With DFT-PBE, we obtain for a neutral B vacancy (VB) in boron arsenide in I-4m2 (under -0.8% of biaxial strain in the (001) plane, 32-atom cell) (remark: doubtful: the moment doesn't fit the electron count, so bands are partly filled on this k-mesh) a net magnetic moment of the simulation cell (spin only) of 1.37 μB and a maximum spin magnetic moment on a single atom of 0.097 μB.
Calculations on Ti2GeO6 in C2 with DFT-PBE yield a maximum zone-centre vibrational frequency of the computational cell of 926.5 cm^-1 and an E_mix (ref. GeO2 and TiO2, both P3221) of -0.674 meV atom⁻¹.
With MACE-MPA-0 (machine-learned potential), we obtain for Cd2ZnMgO4 in Cmc2_1 a bulk elastic modulus of 102 GPa.
Calculations on the (010) surface of Al4InP3As2 in Cm (6.0 Å film) with PBE+D4 yield an E_vac − E_CBM of 5.06 eV.
With DFT-PBE, we obtain for GaBP2 in Pmc21 an E_form of -0.24 eV per atom.
With DFT-PBEsol, we obtain for Al3Nb2Hf3 in P6_3/mcm a cell length a of 8.023 Å and a c-axis lattice parameter of 5.289 Å.
Calculations on a neutral Fe vacancy (next to 8 Fe and 4 Pt) in Fe6PtAu in P4/mmm (32-atom cell, from the pure elements) with r2SCAN+rVV10 (remark: doubtful: it includes the strain energy of another functional's geometry) yield a defect formation enthalpy ΔHf of 1.28 eV.
With DFT-PBE, we obtain for the (010) surface of Sc3CoC4 in Immm (8.6 Å film) (remark: doubtful: it includes the strain energy of another functional's geometry) a specific surface energy of 2.29 J/m2.
Calculations on the (100) surface of Co2LaGe2 in I4/mmm (4.0 Å film) with DFT (LDA) yield a workfunction of 3.98 eV.
With revPBE, we obtain for the (110) surface of CsCl-type MnV (9.9 Å film) (remark: doubtful) a DOS within ~0.2 eV of EF of 0.847 states/eV per atom.
Calculations on C3Si3N8 in Pm with SevenNet-l3i5 (machine-learned potential) yield an atomic volume of 8.4 Å³/atom.
With DFT-PBEsol, we obtain for B-site C (CB) (next to 2 B) in NiCoB2 in Amm2 (8.33% C) a cell length a of 2.939 Å, a lattice constant b of 2.918 Å, a c-axis lattice parameter of 7.170 Å, a ⟨dNN⟩ (dopant site, 2-fold coordination) of 1.664 Å and a per-atom volume change ΔV/V0 of -0.242 %.
Calculations on antifluorite rubidium selenide with PET-MAD-S 1.6+D3(BJ) (machine-learned potential) yield an atomic volume of 42.1 Å³/atom. Experimentally, Rb2Se (Fm-3m) has a volume of 42.97 Å³/atom (diffraction).
With PET-OMAD-S (machine-learned potential), we obtain for the (101) surface of InRbTe2 in I4/mcm (11.3 Å film) a specific surface energy of 0.31 J/m2.
Calculations on TiHfSr2O6 in Fm-3m with DFT-PBEsol (remark: doubtful: the cell and its end members may not have kept one structure) yield an E_mix (ref. SrTiO3 and SrHfO3, both Pm-3m) of 3.910 meV atom⁻¹.
Calculations on NbTaCN in P6_3mc (under -0.8% of biaxial strain in the (0001) plane) with DFT-PBEsol (remark: doubtful: the average over energy may be far from the value at the Fermi level itself, and can even change the other way) yield a DOS within ~0.4 eV of EF of 0.299 states/eV per atom.
With DFT-PBEsol, we obtain for lanthanum oxyselenide in P-3m1 a cell length a of 4.046 Å, a c-axis lattice parameter of 7.093 Å, a D_calc of 6.421 g cm⁻³, a mean NN distance of 2.531 Å and a shortest interatomic distance d_min of 2.388 Å. In the lab, it shows a = 4.07, c = 7.124 Å (diffraction).
Calculations on Ni2Ge3 in P-3m1 with optB88-vdW (remark: doubtful: it includes the strain energy of another functional's geometry) yield an E_form of -0.04 eV per atom.
Calculations on the (010) surface of MoTiSi2 in P-6m2 (7.3 Å film) with DFT (LDA) (remark: doubtful: it includes the strain energy of another functional's geometry) yield a specific surface energy of 2.36 J/m2.
With HSE06@PBE, we obtain for neutral Si on the Sn site (SiSn) in ordered Sn0.125Si0.375Ge0.5 in Pmm2 (32-atom cell) a theoretical width of the largest electronic gap close to EF of 0.919 eV and a theoretical E_gap (HOMO-LUMO) of 0.919 eV.
Calculations on a neutral Ti vacancy (VTi) in ZrTiS2Se2 in P-3m1 (24-atom cell) with PBE+D3(BJ) yield a DOS within ~0.4 eV of EF of 0.452 states/eV per atom.
Calculations on the (110) surface of cubic indium(III) phosphide in F-43m (16.8 Å film) with optB86b-vdW yield a theoretical Eg (direct) of 0.818 eV. In the lab, bulk InP (F-43m) shows a band gap of 1.35 eV (300 K).
With DFT-r2SCAN, we obtain for covellite cupric sulfide in P6_3/mmc a cell length a of 3.771 Å and a c-axis lattice parameter of 16.33 Å. When it is measured, a = 3.77 Å (hP12).
With vdW-DF-cx, we obtain for WSTe in P-6m2 a theoretical E_gap (HOMO-LUMO) of 0.000 eV.
Calculations on Al8TaTi3 in Cm with PET-OMAD-S (machine-learned potential) yield an E_form of -0.39 eV per atom.
Calculations on a neutral Sb vacancy (VSb) in SnZnAsSb in R3m (28-atom cell, from the pure elements) with DFT-PBEsol yield a defect formation enthalpy ΔHf of 1.11 eV.
Calculations on Al5GaAs5P in Pm with GFN1-xTB (tight binding) yield a bulk elastic modulus of 66 GPa.
Calculations on the neutral H interstitial (H_{i}) in Pb2Ag5O6 in P-31m (26-atom cell, from the pure elements) with SCAN (remark: doubtful: it includes the strain energy of another functional's geometry) yield a defect formation enthalpy ΔHf of -0.41 eV.
Calculations on a neutral Hf vacancy (VHf) in ordered Hf0.5Zr0.5 in R-3m (32-atom cell, Zr-rich) with DFT-PBE (remark: doubtful: it includes the strain energy of another functional's geometry) yield a defect formation enthalpy ΔHf of 1.92 eV.
With DFT-PBE, we obtain for beta-lead difluoride a cell length a of 5.992 Å, a D_calc of 7.568 g cm⁻³, a mean NN distance of 2.595 Å and a shortest interatomic distance d_min of 2.595 Å. Experimentally, it has a = 5.927 Å (β, fluorite type) and a density of 7.79 g/cm³ (fluorite, single crystal, 300 K, X-ray density).
With mBJ, we obtain for O-site N (NO) (6-fold site) in SnZrSr2O6 in I4/m (8.33% N) a net magnetic moment of the simulation cell (spin only) of 1 μB and a maximum spin magnetic moment on a single atom of 0.692 μB.
Calculations on Fe2Li2CS in P4mm with r2SCAN+rVV10 (remark: doubtful) yield a DOS within ~0.4 eV of EF of 0.421 states/eV per atom.